Crystal, Symmetry, System, Method, Result, experiment
orthorhombic InSb, "Cmcm, no. 63", "+3.6% (010) biaxial strain, out-of-plane dimension fixed", r2SCAN meta-GGA, computed band gap 0.0 eV, "unstrained InSb (zincblende, F-43m): band gap 0.18 eV (298 K)"
rhombohedral PbSnS₂, "R3̄m, no. 166", (0001) in-plane biaxial strain of +1.5%, mBJ, computed band gap 0.4 eV, unstrained PbSnS2 (Pnma): optical gap 1.05 eV
hexagonal BaCdGa, "P6₃/mmc, no. 194", -, HSE06 hybrid DFT, density of states within about 0.2 eV of the Fermi level 0.567 states/eV per atom; shear modulus (Hill average) 18.22 GPa; Young's modulus (Hill average) 45.45 GPa; elastic constant C11 68.51 GPa; elastic constant C12 24.06 GPa; elastic constant C13 18.90 GPa, -
tetragonal HfZrZnGa, "I4̄m2, no. 119", -, r2SCAN meta-GGA, density of states within about 0.2 eV of the Fermi level 0.659 states/eV per atom; mean Fermi velocity 3.913 10⁵ m/s, -
cubic SrSiO₃, "Pm3̄m, no. 221", "uniaxially strained by -2.4% along [110], zero transverse strain", PET-MAD-S 1.6 (machine-learned potential), "energy relative to the unstrained cell 8.991 meV/atom; uniaxial stress, positive in tension -12.52 GPa", -
AgMgBO3, P-1, -, r2SCAN meta-GGA, volume 11 Å³/atom, -
monoclinic BaGeAs₂O₈, "C2/m, no. 12", (001) in-plane biaxial strain of +0.5%, HSE06+BSE, binding energy of the lowest direct exciton 0.733 eV; energy of the lowest bright exciton 4.450 eV; refractive index at 589 nm with excitons 1.846, -
fluorite-type LaH2, Fm-3m, +1% biaxial strain in the (110) plane, MS-PBEl, computed band gap 0.0 eV, "unstrained LaH2 (Fm-3m): band gap 0 eV (metallic, no gap)"